When Zn4SnSiO8 (F-43m) (+2.4% shear strain between [110] and [001]) is calculated with PET-OMat-S (machine-learned potential), the energy relative to the unstrained cell is 1.310 meV/atom and the shear stress is 1.596 GPa.
We ran PBE on a 2D slab of NiClI (+1.2% biaxial strain in its plane) (remark: doubtful) and found that its ionization energy is 4.8 eV.
We ran PET-OMat-S+D3(BJ) (machine-learned potential) on ordered Cs0.5K0.5PbCl3 (#123) (remark: without LO-TO splitting) and found that its highest zone-center phonon frequency is 255 cm-1.
When β-tridymite silicon(IV) oxide (+1.5% shear strain between [1-100] and [11-20]) is calculated with revPBE+D3(BJ), the mean electron effective mass is 3.76 m_e. Measurements on SiO2 (amorphous) find an electron mass of 0.5 m_e (film, tunnelling effective mass, thermally grown thin oxide, Fowler-Nordheim tunnelling).
When zirconium(IV) oxide (ZrO2) (#137) (+3% uniaxial strain along [110]) is calculated with GW (G₀W₀@PBE), the calculated smallest direct gap is 5.359 eV. When ZrO2 (tetragonal, P42/nmc) is measured, the smallest direct gap is 5.87 eV (film, nanostructure, 5 nm layers in Al2O3 nanolaminate, Al2O3 absorption subtracted, optical transmission and reflection).
We ran r2SCAN on Zn6SeTe5 (#156) (+2% uniaxial strain along [1-100], other dimensions held) and found that its mean electron effective mass is 0.16 m_e.
When SnZrO4 (#65) (-2% biaxial strain in the (010) plane) is calculated with MACE-MPA-0 (machine-learned potential) (remark: without LO-TO splitting), the highest zone-center phonon frequency is 750 cm-1.
We ran PBEsol on trizirconium tetranitride (Zr3N4) (#220) and found that its shear modulus (Hill average) is 16.30 GPa, its Young's modulus (Hill average) is 46.66 GPa, its elastic constant C11 is 117.4 GPa, its elastic constant C12 is 110.7 GPa and its elastic constant C44 is 39.66 GPa. As measured, Zr3N4 (Pnma) has a Young's modulus of 171.5 GPa (film, mean of five paired hardness and modulus readings).